At the LAK level, O8Si3Sn [Immm] (under uniaxial strain of -2.25% in the [100] direction) shows a m_h* (harmonic average over directions) of 1.436 m_0, a strain energy of 8.150 meV/atom and a σ (uniaxial, tension positive) of -12.77 GPa.
According to LC-ωPBE, B8 magnesium telluride (under uniaxial strain of +2% in the [11-20] direction) has a computed energy band gap of 5.75 eV. When unstrained MgTe (F-43m) is measured, the band gap is 3.67 eV (2 K).
At the r²SCAN level, Cl6MgMn2 [C2/m] (remark: not the ground state) shows a net spin moment of 1.11 μB/atom.
According to EAM (force field), Ni4Pt3 [R3] has a Voigt–Reuss–Hill shear modulus of 54.74 GPa, a polycrystalline Young's modulus (Hill) of 150.8 GPa, an elastic modulus C11 of 300.3 GPa, an elastic modulus C12 of 169.9 GPa, an elastic modulus C13 of 150.5 GPa and an elastic modulus C33 of 309.7 GPa.
According to HSE03, Al2CCe2Ru2 [C2/m] has a net spin moment of 0.29 μB/atom.
According to CHGNet 0.3.0 (machine-learned potential), VCr2GaO6 [R3] (remark: not the ground state) has a Voigt–Reuss–Hill shear modulus of 54.17 GPa, a polycrystalline Young's modulus (Hill) of 145.7 GPa, an elastic modulus C11 of 238.7 GPa, an elastic modulus C12 of 135.7 GPa, an elastic modulus C13 of 117.0 GPa and an elastic modulus C33 of 200.3 GPa.
According to PET-OMat-S (machine-learned potential), Mg2CuAlS4 [I-42m] has a lowest zone-center optical phonon frequency (negative if imaginary) of 90.85 cm⁻¹.
At the PBEsol level, BaWO4 (barium tungstate) [I41/amd] shows a Voigt–Reuss–Hill shear modulus of 15.30 GPa, a polycrystalline Young's modulus (Hill) of 42.18 GPa, an elastic modulus C11 of 103.1 GPa, an elastic modulus C12 of 20.71 GPa and an elastic modulus C13 of 35.87 GPa.